Computed values

When Ag1 Cs1 H4 N2 (Pm) is calculated with PBEsol, the volume is 13.4 Å³/atom.
We ran PET-OMat-S (machine-learned potential) on Ir1 Ni1 Si4 (R-3m) and found that its energy of formation is -0.41 eV/atom.
When B2 Pd1 Ti2 (Cmmm) is calculated with r²SCAN, the volume is 11.3 Å³/atom.
When Sn5 Sr1 (P6/mmm) is calculated with SOGGA11, the lowest optical phonon at the zone centre (negative if imaginary) is 43.21 cm⁻¹.
We ran PET-OMat-S (machine-learned potential) on Co1 Ge2 La1 Mn1 (I-4m2) and found that its highest zone-centre vibration of the computed cell is 269.7 cm⁻¹ and its energy of mixing from LaMn2Ge2 and LaCo2Ge2 in the I4/mmm structure is 4.053 meV/atom.
We ran LDA on C1 Ge2 Pb7 (R3m) and found that its energy of formation is 0.61 eV/atom.
When Au1 V1 (P4/nmm) (under an applied pressure of 16 GPa) is calculated with HSE12s (remark: doubtful), the volume is 14.8 Å³/atom.
We ran OFR2 on Ta2V2AlSn (C2/m) and found that its density of states within about 0.4 eV of the Fermi level is 0.784 states/eV per atom.
When O4 Pt1 Sn1 (I4<sub>1</sub>md) is calculated with PBEsol, the lowest optical phonon at the zone centre (negative if imaginary) is -51.16 cm⁻¹.
Measurements on Si (Fd-3m) find a volume of 20.02 Å³/atom (diffraction). When open-framework Si (Si24) (Cmcm) is calculated with revTPSS, the volume is 21.6 Å³/atom.
When Pb6 S5 Te1 (C2/m) is calculated with HSE06, the computed band gap is 0.87 eV.
When InGaSe2 (Cm) is calculated with r²SCAN+rVV10, the volume is 25.4 Å³/atom.
We ran r²SCAN+rVV10 on WTlOBr4 (C2/m) (-0.8% biaxial strain in the (100) plane) and found that its lattice constant a is 13.04 Å, its lattice constant b is 3.752 Å, its lattice constant c is 7.713 Å, its density is 6.697 g/cm³, its mean distance to the nearest neighbour is 2.443 Å and its shortest distance from Tl to its first shell of neighbours is 3.282 Å.
We ran PET-OMat-S (machine-learned potential) on Ag1 Br6 Ca2 Li1 (R3) and found that its lowest optical phonon at the zone centre (negative if imaginary) is 37.99 cm⁻¹.
When Au4 Cs1 P2 Rb1 (I-4m2) is calculated with TM, the energy of formation is -0.23 eV/atom.
We ran PBEsol on Bi1 Fe2 Na1 O6 (R3) and found that its density of states within about 0.4 eV of the Fermi level is 0.366 states/eV per atom, its spin polarisation near the Fermi level is -25.85 %, its shear modulus (Hill average) is 56.42 GPa, its Young's modulus (Hill average) is 148.9 GPa, its elastic constant C11 is 257.4 GPa and its elastic constant C12 is 133.3 GPa.